## strontium dibromide (space group Fm-3m, no. 225), constrained to the SrCl2 lattice
GW (G₀W₀@PBE) results
computed band gap: 6.43 eV

## CaCo2CO (space group Fmmm, no. 69), at a pressure of 8 GPa
vdW-DF-cx results
computed band gap: 0.00 eV

## Zn2SSe (space group P3m1, no. 156), [0001] axis strained by -2.25%, remaining dimensions unchanged
HSE06@PBE results
computed band gap: 2.79 eV

## Ti3Se2O4 (space group C2, no. 5), +3% biaxial strain parallel to (001), zero out-of-plane strain
PBE0 results
computed band gap: 3.00 eV

## sodium tetrafluoroantimonate(III) (space group R-3m, no. 166)
HSE06@PBE results
computed band gap: 5.00 eV

## WMo6C7 (space group Cm, no. 8), (100)-plane biaxial strain: -1%
DFT-PBE results
computed band gap: 0.00 eV

## WSeTe, sheet
PBE0@PBE results
computed band gap: 2.63 eV

## Mg2AsI (space group P3m1, no. 156), -2.25% biaxial strain parallel to (10-10), zero out-of-plane strain
r2SCAN0 results
computed band gap: 3.39 eV

## Ga2SeS (space group P-6m2)
DFT-HSE06 results
computed band gap: 1.98 eV

## Mo2SSe3 (space group P2/m, no. 10), strained +3% in shear between [010] and [001]
HSE06@PBE results
computed band gap: 1.24 eV

## CsSb2Se4 (space group P-1, no. 2), (001)-plane biaxial strain: +2%
HSEsol results
remark: doubtful: the step to a band edge, which was taken from another method's bands, may not hold here
computed band gap: 1.49 eV

## rutile GeO2 (space group P42/mnm), -1% biaxial strain in the (001) plane
DFT-PBE results
computed band gap: 1.28 eV
experimental value: unstrained GeO2 (rutile, P42/mnm): band gap 4.68 eV (10 K, optical absorption)